Computed values

## WC [P6$_3$mc]
optB88-vdW results
cell volume per atom: 12.9 Å³/atom
measured: WC (P-6m2): volume 10.32 Å³/atom (diffraction)

## Cs$_2$SBr$_3$I$_3$ [R3m]
SevenNet-l3i5 (machine-learned potential) results
cell volume per atom: 42.7 Å³/atom

## NbScSr$_2$O$_6$ [Amm2]
DFT (PBE) results
cell volume per atom: 13.8 Å³/atom

## Zn$_4$Te$_3$Se [P$\bar{4}$3m]
PET-OMAD-S (machine-learned potential) results
cell volume per atom: 26.6 Å³/atom